Computed values

| crystal | space group | system | experiment | theory | result |
|---|---|---|---|---|---|
| HfTiSi4(110) surface | F222, No. 22 | 4.2 Å slab | - | DFT-PBEsol | specific surface energy 2.14 J/m² |
| SnGeSe2 | P21/m | sheet, 2 layers | - | HSE06@PBE | calculated bandgap 1.10 eV |
| NiIr3Ge2Si2 | Fmm2 | - | - | SevenNet-0 (machine-learned potential) | B0 186 GPa |
| Föppl-structure LiO | - | nitrogen atom occupying an oxygen lattice site (N_O), 1 of 16 replaced | undoped LiO (P63/mmc): optical gap = 3.0 eV (powder, 295 K, UV/Vis diffuse reflectance) | DFT-PBE | calculated largest eigenvalue gap in the neighborhood of the Fermi level 0.698 eV; calculated HOMO-LUMO gap 0.000 eV |